Computed values

PdAuAgIn (P42/mmc); r2SCAN meta-GGA; lattice constant a 4.149 Å; lattice constant c 8.100 Å
Ba2ZnO3 (C2/c), Lu substituting for Ba (site 1 of 2), 1 in 8; r2SCAN meta-GGA; lattice constant a 5.848 Å; lattice constant b 11.37 Å; lattice constant c 12.32 Å; mean distance from the doped site to its 6 nearest neighbours 2.375 Å; change in volume per atom -2.086 %
Fe₃Ta₂Ti (#123); DFT (PBEsol); lattice constant a 2.989 Å; lattice constant c 9.003 Å
NiAg₂Sr₂O₂Se₂ (#139); DFT (PBEsol); lattice constant a 3.957 Å; lattice constant c 19.96 Å; vs observed: a = 4.094 Å (powder)
PtAgBi2 (P-3m1); r2SCAN meta-GGA; lattice constant a 4.453 Å; lattice constant c 5.714 Å; density 12.20 g/cm³; mean distance to the nearest neighbour 2.852 Å; shortest distance between two atoms 2.850 Å
In₂Hf (#123); r2SCAN meta-GGA; lattice constant a 3.107 Å; lattice constant c 7.292 Å
nickel monosilicide (NiSi) (#59), substitutional cobalt impurity at the nickel site, on 1 of 16 sublattice sites; r2SCAN meta-GGA; lattice constant a 2.968 Å; lattice constant b 3.263 Å; lattice constant c 4.663 Å; mean distance from the doped site to its 6 nearest neighbours 2.322 Å; change in volume per atom -0.136 %
Ag₂BrI (#186); r²SCAN+D3(BJ); lattice constant a 4.390 Å; lattice constant c 14.15 Å; density 5.942 g/cm³; mean distance to the nearest neighbour 2.778 Å; mean spacing of the layers 7.073 Å
InAl₃As₃Bi (#8); HSE06 hybrid DFT; lattice constant a 7.257 Å; lattice constant b 4.196 Å; lattice constant c 13.83 Å; density 4.965 g/cm³; mean distance to the nearest neighbour 2.522 Å; mean distance from Bi to its 4 nearest neighbours 2.669 Å
Hf₂GeSiO₈ (#5), substitutional indium impurity at the hafnium site (site 1 of 2), on 1 of 4 sublattice sites; r2SCAN meta-GGA; lattice constant a 6.777 Å; lattice constant b 10.60 Å; lattice constant c 4.793 Å; mean distance from the doped site to its 8 nearest neighbours 2.271 Å; change in volume per atom 1.876 %
ZnBaCl₄ (#60); HSE06 hybrid DFT; lattice constant a 6.541 Å; lattice constant b 15.45 Å; lattice constant c 6.925 Å; density 3.269 g/cm³; mean distance to the nearest neighbour 2.437 Å; shortest distance between two atoms 2.281 Å; vs observed: a = 6.49, b = 15.374, c = 6.824 Å (diffraction, on the paper's own axes)
RhCa₂N₂ (#139); r2SCAN meta-GGA; lattice constant a 3.582 Å; lattice constant c 12.31 Å; density 4.437 g/cm³; mean distance to the nearest neighbour 2.091 Å; shortest distance between two atoms 1.857 Å
CaC2-type yttrium dicarbide; r2SCAN meta-GGA; lattice constant a 3.675 Å; lattice constant c 6.187 Å; vs observed: a = 3.664, c = 6.169 Å (CaC2 type, 297 K, neutron diffraction)
NiSc₂Li (#123); r2SCAN meta-GGA; lattice constant a 3.190 Å; lattice constant c 7.405 Å; density 3.428 g/cm³; mean distance to the nearest neighbour 2.822 Å; mean distance from Li to its 12 nearest neighbours 3.161 Å
InPd₇Sb₂As₂ (#12); r2SCAN meta-GGA; lattice constant a 5.529 Å; lattice constant b 5.529 Å; lattice constant c 15.45 Å
Cu₂Nb₃ (#139), substitutional tungsten impurity at the niobium site (next to 2 Cu and 12 Nb), on 1 of 15 sublattice sites; r2SCAN meta-GGA; lattice constant a 3.275 Å; lattice constant c 14.49 Å; mean distance from the doped site to its 14 nearest neighbours 2.949 Å; change in volume per atom -0.634 %